Computed values

Formula	Symmetry	Case	Method	Remark	Result	measured
lithium formate monohydrate (LiCH₃O₃)	-	pressurized to 1 GPa	PBE+D3(BJ)	-	mean atomic volume 9.1 Å³ per atom	-
Ga2TeSe	R3m	at 2 GPa	PBE+D3(BJ)	-	volume strain ε_V -5.589 %	-
TiMo₂	Fmmm	-	DFT (PBEsol)	-	lattice parameter a 3.118 Å; unit-cell parameter b 4.517 Å; unit-cell parameter c 13.12 Å; volumetric mass density 8.620 g/cm^3; mean distance to the closest neighbouring atom 2.670 Å; min. Ti–1NN distance 2.701 Å	-
PdPb₂	I4/mcm	under uniaxial strain of -1.5% in the [001] direction	DFT (r2SCAN)	-	mean atomic volume 23.6 Å³ per atom	unstrained PdPb2 (I4/mcm): volume = 22.95 Å³/atom (diffraction)
NiFe₂	C2/m	-	MEAM (force field)	doubtful: it relaxed to a cell whose proportions differ from the given one's by over 8%	mean atomic volume 11.6 Å³ per atom	-
magnesium silicide	Fm3̄m	-	PBE0@PBE	-	theoretical smallest direct gap 3.154 eV	smallest direct gap = 2.1 eV (fluorite, Γ15 to Γ1 transition, from optical spectra)
MgZnSn₄O₁₀	Amm2	-	DFT (r2SCAN)	-	lattice parameter a 10.26 Å; unit-cell parameter b 3.944 Å; unit-cell parameter c 10.34 Å; volumetric mass density 5.752 g/cm^3; mean distance to the closest neighbouring atom 2.012 Å	-
MgFeF₄	Cmmm	-	DFT (PBEsol)	-	total magnetic moment per atom 0.67 μ_B/atom	-
Ru₃VO₆	R3	-	CHGNet 0.3.0 (machine-learned potential)	-	C11 195.2 GPa; C12 210.2 GPa; C13 202.1 GPa; C33 328.6 GPa; C44 63.43 GPa	-
VMo₂S₃Se₃	P3m1	-	PBE+D3(BJ)	-	DOS within ~0.2 eV of E_F 0.201 states/eV per atom; spin polarisation in the vicinity of the Fermi level -40.61 %; maximum site-projected spin moment 0.673 μB	-
Lu2CdS4	Fd-3m	-	hybrid DFT (HSE06)	-	theoretical smallest direct gap 2.216 eV	band gap = 2.5 eV (powder, 300 K, optical)
In₆TeS₅	-	atomically thin sheet, uniaxially strained by +1.5% along a shortest lattice vector	DFT (PBE)	-	theoretical smallest direct gap 1.919 eV	-
silicon carbide	P6₃/mmc	-	revPBE	-	DOS within ~0.2 eV of E_F 0.119 states/eV per atom; total energy with respect to the P3m1 structure 793.0 meV atom⁻¹	-
CoPd₃SiGe₃	Pm	-	AM05	-	theoretical band gap 0.00 eV	-
SnPtS4	P3m1	-	MACE-MPA-0+D3(BJ) (machine-learned potential)	-	lowest optical phonon frequency at Γ (imaginary shown as negative) 23.10 cm⁻¹	-
NbWTi₂O₈	P2/m	-	PET-OMAD-S (machine-learned potential)	-	isotropic shear modulus μ (Hill approximation) 91.17 GPa; Hill-averaged Young's modulus 241.7 GPa	-
FeCoO₂	P4/mmm	-	DFT (PBE)	not the ground state	DOS within ~0.2 eV of E_F 0.811 states/eV per atom; mean Fermi velocity ⟨v_F⟩ 1.408 10⁵ m/s; spin polarisation in the vicinity of the Fermi level -87.76 %; maximum site-projected spin moment 3.527 μB	-
Cu2Ag5In3	Pm	-	DFT (PBE)	-	lattice parameter a 6.648 Å; unit-cell parameter b 3.135 Å; unit-cell parameter c 9.393 Å; volumetric mass density 8.741 g/cm^3; mean distance to the closest neighbouring atom 2.760 Å; β (conventional cell) 101.2 °	-
L10 NiFe	P4/mmm	-	DFT (r2SCAN)	-	DOS within ~0.2 eV of E_F 0.592 states/eV per atom; mean Fermi velocity ⟨v_F⟩ 5.322 10⁵ m/s; spin polarisation in the vicinity of the Fermi level -56.53 %; maximum site-projected spin moment 2.910 μB	NiFe (alloy, Fm-3m): ordered moment = 2.6 μB (for Fe, neutron diffuse scattering)
Ru₂PtNiAl₄	P4/mmm	-	DFT (PBEsol)	-	volumetric mass density 8.948 g/cm^3; mean distance to the closest neighbouring atom 2.557 Å; lattice parameter a 3.009 Å; unit-cell parameter c 11.56 Å; avg. NN distance at the Ru site (8 neighbors) 2.545 Å	-
Pt₂Ni₂GeSi₃	Pm	under biaxial strain of +1.6% in the (001) plane, other dimensions fixed	DFT (PBEsol)	-	mean distance to the closest neighbouring atom 2.343 Å; min. Ge–1NN distance 2.370 Å; maximum first-shell Ge–neighbour separation r_max 2.876 Å	-
PdNi₃Ag₂Sn₂	Pm	under biaxial strain of +1.5% in the (010) plane, other dimensions fixed	DFT (PBE)	-	DOS within ~0.2 eV of E_F 0.612 states/eV per atom; elastic strain energy 5.054 meV atom⁻¹; mean biaxial stress (tension positive) 3.465 GPa	-
BaSrPbSnO₆	P3m1	-	hybrid DFT (HSE06)	-	theoretical smallest direct gap 3.061 eV	-
rock-salt scandium mononitride	-	under uniaxial strain of +0.5% in the [001] direction	PW91	-	DOS within ~0.2 eV of E_F 0.022 states/eV per atom	-